Within DFT-LDA, orthorhombic Mg₃NP(100) surface (space group Pnma, no. 62) (8.9 Å thick film) is found to have an electron affinity (EA) of 2.2 eV. Within PBE+D3(BJ), a sheet of HfTiS2Se2 (space group Pm) (1 layer) is found to have an electron affinity (EA) of 5.5 eV. β-Lu₂Si₂O₇(110) surface (15.8 Å thick film) was studied in r²SCAN, where its electron affinity (EA) equals 2.1 eV. Within GGA-PBEsol, trigonal SiGe₅C₆(101̄0) surface (space group P31m, no. 157) (14.3 Å thick film) is found to have an electron affinity (EA) of 4.2 eV. Within HSE06@PBE, cubic SrF₂(111) surface (space group Fm3̄m, no. 225) (13.3 Å thick film) is found to have an electron affinity (EA) of 1.0 eV. Within GGA-PBE, trigonal PtSeTe(112̄0) surface (space group P3m1, no. 156) (3.9 Å thick film) is found to have an electron affinity (EA) of 4.1 eV. rhombohedral InAlPAs(112̄0) surface (space group R3m, no. 160) (8.1 Å thick film) was studied in WC, where its electron affinity (EA) equals 4.0 eV. Within GGA-PBE, tetragonal HgTeWO₆(100) surface (space group P4̄2₁m, no. 113) (8.0 Å thick film) is found to have an electron affinity (EA) of 5.2 eV. Within HSE06@PBE, a sheet of TlGaS2 (space group P3m1) (2 layers) (remark: doubtful) is found to have an electron affinity (EA) of 5.9 eV. Within PBEsol+D3(BJ), orthorhombic InAl₂Sb₃(100) surface (space group Imm2, no. 44) (4.4 Å thick film) is found to have an electron affinity (EA) of 3.5 eV. Within GGA-PBEsol, rh-In₂O₃(0001) surface (4.8 Å thick film) is found to have an electron affinity (EA) of 4.4 eV. As measured, In2O3 (Ia-3) has an electron affinity of 4.5 eV. Within GGA-PBE, rhombohedral Li₆TeO₆(101̄1) surface (space group R3̄, no. 148) (10.0 Å thick film) is found to have an electron affinity (EA) of 2.3 eV. layered hexagonal AlN(0001) surface (10.5 Å thick film) was studied in GGA-PBE, where its electron affinity (EA) equals 2.1 eV. Experiment gives AlN (wurtzite, P63mc) an electron affinity of 1.9 eV (298 K). Within DFT-LDA, a two-dimensional (2D) nanosheet of monoclinic W₂S₃Se (space group Cm, no. 8) (layer count 2) (remark: doubtful) is found to have an electron affinity (EA) of 3.8 eV. hexagonal diamond Si(101̄0) surface (space group P6₃/mmc, no. 194) (6.6 Å slab, dangling bonds saturated with H) was studied in revTPSS, where its electron affinity (EA) equals 3.7 eV. Within RPBE+D3, a two-dimensional (2D) nanosheet of rhombohedral Sb₂Te₃ (space group R3̄m, no. 166) (layer count 3) is found to have an electron affinity (EA) of 4.2 eV. orthorhombic Ge(001) surface (space group Cmcm, no. 63) (19.8 Å slab, dangling bonds saturated with H) was studied in GGA-PBE, where its electron affinity (EA) equals 3.9 eV. A two-dimensional (2D) nanosheet of gamma-GaSe (layer count 2) was studied in PBE+D3(BJ), where its electron affinity (EA) equals 4.0 eV. In the lab, GaSe (phase not stated) shows an electron affinity of 3.35 eV. Within GGA-PBE, a two-dimensional (2D) nanosheet of Hf₂ZrSe₆ is found to have an electron affinity (EA) of 5.1 eV. The (110) surface of PbSnO3 (space group Cmcm) (9.3 Å film) was studied in GGA-PBEsol, where its electron affinity (EA) equals 3.9 eV. A sheet of SnSSe (space group Cm) (1 layer) was studied in r2SCAN+D3(BJ) (remark: doubtful), where its electron affinity (EA) equals 5.1 eV. Within PBE+D3(BJ), the (11-20) surface of ZnSiN2 (space group R3m) (7.6 Å film) is found to have an electron affinity (EA) of 4.2 eV. The (110) surface of LiI (space group Fm-3m) (6.4 Å film) was studied in PBEsol+D3(BJ), where its electron affinity (EA) equals 2.2 eV. Experiment gives LiI (Fm-3m) an electron affinity of 1.4 eV. A two-dimensional (2D) nanosheet of monoclinic HfZrS₄ (space group P2₁/m, no. 11) (1 monolayer) was studied in PBE+D3(BJ), where its electron affinity (EA) equals 5.2 eV. Within rev-vdW-DF2, a sheet of Sc2Ge2S5 (space group P-3m1) (2 layers) is found to have an electron affinity (EA) of 5.2 eV. Within rev-vdW-DF2, a sheet of PbSnO2 (space group P4mm) (1 layer) (remark: doubtful) is found to have an electron affinity (EA) of 2.1 eV. Within HSEsol, a two-dimensional (2D) nanosheet of monoclinic Mo₂SeTe₃ (space group P2₁/m, no. 11) (layer count 2) is found to have an electron affinity (EA) of 3.7 eV. Within GGA-PBE, A-type Sc₂O₃(0001) surface (11.1 Å thick film) is found to have an electron affinity (EA) of 3.1 eV. trigonal In₂AsP(112̄0) surface (space group P3m1, no. 156) (4.2 Å thick film) was studied in r2SCAN+rVV10, where its electron affinity (EA) equals 3.5 eV. monoclinic YSc₄N₅(100) surface (space group C2/m, no. 12) (9.3 Å thick film) was studied in GGA-PBEsol, where its electron affinity (EA) equals 3.2 eV. Within HSE06@PBE, zinc blende InP(110) surface (16.9 Å thick film) is found to have an electron affinity (EA) of 4.1 eV. Experimentally, it has an electron affinity of 4.4 eV ((110) face, derived from the photoelectric threshold). zinc blende GaP(110) surface (space group F4̄3m, no. 216) (3.9 Å thick film) was studied in r2SCAN+rVV10, where its electron affinity (EA) equals 3.7 eV. In the lab, it shows an electron affinity of 3.74 eV ((110) face, photoemission ionisation energy less the band gap).